{"formula": "CsHgOF", "sg": "C2/m, monoclinic", "xc": "hybrid DFT (HSE06)", "calculated band gap [eV]": 3.90}
{"formula": "rubidium silver fluoride (RbAgF2)", "sg": "I4/mcm, tetragonal", "xc": "DFT (r2SCAN)", "net magnetization [μ_B/atom]": 0.00}
{"formula": "intermetallic Sr2CaZnSn2", "sg": "Pmc21, orthorhombic", "xc": "hybrid DFT (HSE06)", "calculated lowest direct bandgap [eV]": 0.20, "formation energy with respect to competing phases [meV per atom]": 63}
{"formula": "lithium aluminum oxide (LiAlO2)", "sg": "P4/nmm, tetragonal", "xc": "DFT (r2SCAN)", "E_f [eV per atom]": -2.64, "observed": "LiAlO2 (phase not stated): formation enthalpy = -1190 kJ/mol, or -3.083 eV/atom (298 K)"}
{"formula": "Na2Si2S5", "sg": "Cmcm", "case": "gap: HSE06, wavelength: 589, thickness: 500", "xc": "r2SCAN with independent particles and HSE06's gap", "polarization-dependent absorption edge shift [eV]": 0.28, "absorption coefficient at 589 nm [per μm]": 0.00, "electronic contribution to the relative permittivity at the independent-particle level": 4.15, "reciprocal dispersive power": 23.2}
{"formula": "strontium mercury fluoride (SrHg3F8)", "sg": "Pm-3m, cubic", "xc": "PBE0", "mean atomic volume [A^3/atom]": 14.8}
{"formula": "intermetallic YMgPd2", "sg": "Fm-3m, cubic", "case": "compare: mixture", "xc": "DFT (PBEsol)", "V_PBEsol [A^3/atom]": 18.48, "formation energy calculated with the PBEsol functional [eV per atom]": -0.776}
{"formula": "sodium lithium rhodium hydride (Na2LiRhH4)", "sg": "I4/mmm, tetragonal", "xc": "PBE0", "calculated band gap [eV]": 1.40}
{"formula": "intermetallic ThNi2Pt3", "sg": "Imm2, orthorhombic", "xc": "DFT (r2SCAN)", "mean atomic volume [A^3/atom]": 16.3}
{"formula": "lead iridium telluride (Pb3Ir2Te3)", "sg": "R-3, rhombohedral", "xc": "r2SCAN+rVV10", "density [g/cc]": 10.51, "formation energy with respect to competing phases [meV per atom]": 106, "atomization energy per atom [eV per atom]": 4.26, "DOS at EF [per eV per atom]": 0.00}
{"formula": "cesium bismuth fluoride (CsBiF6)", "sg": "R-3, rhombohedral", "xc": "hybrid DFT (HSE06)", "net magnetization [μ_B/atom]": 0.00}
{"formula": "intermetallic LiYPd2", "sg": "Fm-3m, cubic", "xc": "DFT (PBE)", "density [g/cc]": 6.94, "atomization energy per atom [eV per atom]": 3.98, "DOS at EF [per eV per atom]": 0.42}
{"formula": "palladium fluoride (PdF2)", "sg": "Pbca, orthorhombic", "xc": "DFT (r2SCAN)", "mean atomic volume [A^3/atom]": 14.4, "observed": "PdF2 (P42/mnm): volume = 13.87 Å³/atom (diffraction)"}
{"formula": "scandium rhodium germanide (Sc2Rh3Ge5)", "sg": "Cmc21, orthorhombic", "xc": "DFT (r2SCAN)", "calculated band gap [eV]": 0.00}
{"formula": "lanthanum bismuth nickel oxide (LaBiNi2O6)", "sg": "R3, rhombohedral", "xc": "r2SCAN+U", "largest local moment [μB]": 1.66, "magnetization [T]": 0.00, "FM stabilisation energy against the most favourable competing order [meV per magnetic atom]": -65.9}
{"formula": "potassium rhodium antimonide (KRh2Sb2)", "sg": "I4/mmm, tetragonal", "xc": "DFT (r2SCAN)", "mean atomic volume [A^3/atom]": 25.2}
{"formula": "Mn3SeS2", "sg": "P-62m", "xc": "r2SCAN+rVV10", "density [g/cc]": 4.83, "formation energy with respect to competing phases [meV per atom]": 8, "atomization energy per atom [eV per atom]": 4.24}
{"formula": "LaFeC2", "sg": "Amm2", "xc": "DFT (r2SCAN)", "E_f [eV per atom]": -0.21}
{"formula": "magnesium cadmium tungsten oxide (MgCd2WO6)", "sg": "R3, rhombohedral", "xc": "an optimally tuned hybrid with spin-orbit coupling", "calculated band gap [eV]": 4.86}
{"formula": "Rb4BaAs2", "sg": "Pnma", "xc": "a learned potential, which relaxed it where DFT didn't", "MLIP-optimized volume [A^3/atom]": 37.93, "formation energy of the structure optimised solely with a machine-learnt potential [eV per atom]": -0.565, "MLIP E_hull (MLIP-relaxed structure) [meV per atom]": 31}
{"formula": "rubidium thallium sulfide (RbTlS)", "sg": "C2/m, monoclinic", "xc": "DFT (PBEsol)", "mean atomic volume [A^3/atom]": 34.4}
{"formula": "magnesium nickel oxide (Mg3NiO4)", "sg": "Pm-3m, cubic", "case": "transition: Néel", "xc": "r2SCAN+U fit to orders, Monte Carlo", "T_N from exchange constants fitted to spin-configuration energies [K]": 347}
{"formula": "Cu2Sb-type MnAlGe", "sg": "P4/nmm, tetragonal", "xc": "DFT (PBE)", "net magnetization [μ_B/atom]": 0.65, "observed": "saturation moment per atom = 0.567 μB (Cu2Sb type, spontaneous moment)"}
{"formula": "trolleite (Al4(PO4)3(OH)3)", "xc": "DD-r2SCANH", "DD-r²SCANH Eg(min. direct) − Eg(fundamental) [eV]": 0.05}